Benchmark for YbPdTl (P-62m)

Volume: lab: 22.35 Å³/atom (diffraction) | calculated: r²SCAN 22.35 Å³/atom